ScWRe2C3 (01-12) (P3m1, No. 156) was studied in r2SCAN meta-GGA, where its surface energy γ equals 2.7 J m⁻².
CoGaAl (Cmcm, No. 63) was studied in r2SCAN meta-GGA, where its cell volume per atom equals 15 Å3/atom.
Within r²SCAN+rVV10, Ni3AgAs3 (C2/m, No. 12) is found to have a cell volume per atom of 15 Å3/atom.
BaFe12O19 (P6_3mc, No. 186) was studied in HSE06 hybrid DFT, where its theoretical smallest valence-to-conduction band separation at the same k-point equals 2.97 eV.
Within r2SCAN meta-GGA, BiGaO3 (100) (Pnma, No. 62) is found to have a surface energy γ of 0.9 J m⁻².
Within r2SCAN meta-GGA, SrIr5Ge3 (Pnma, No. 62) is found to have a density of 14.16 g cm⁻³, an E_compound − E_competing phases of 78 meV/atom, a cohesive energy Ec of 5.85 eV per atom and a density of states at the Fermi energy of 0.37 per eV per atom.
Within r2SCAN meta-GGA, Er2Mn2Fe15 (P6_3/mmc, No. 194) is found to have a density of 8.09 g cm⁻³, an E_compound − E_competing phases of 61 meV/atom and a density of states at the Fermi energy of 0.81 per eV per atom.
Within r2SCAN meta-GGA, Nb5Fe3 (C2/m, No. 12) is found to have a magnetic moment per atom of 0.0 Bohr magnetons per atom.
Within GW (G₀W₀@r²SCAN), hieratite (K2SiF6) is found to have a theoretical bandgap of 13.0 eV. Measurements on it find an optical gap of 9.6 eV (powder, 7.3 K, exciton peak in synchrotron VUV luminescence excitation spectrum).
CuNi2CrO6 (P-1) was studied in r²SCAN+U (remark: the magnetic order is undecided), where its max. atomic moment equals 1.67 Bohr magnetons, its μ_0M_s equals 0.17 T and its energy change from FM to the most stable non-FM ordering equals -52 meV per magnetic atom.
Within r²SCAN+rVV10, SnMoO3 (P2_1/c, No. 14) is found to have a ΔEf of -1.9 eV per atom.
B6As (R-3m, No. 166) was studied in derived from diffusion Monte Carlo on cohesion (with LDA's fixed nodes) and from the RPA on formation and cohesion (on r²SCAN's orbitals), where its RPA underestimation of the cohesive energy equals 0.41 eV per atom.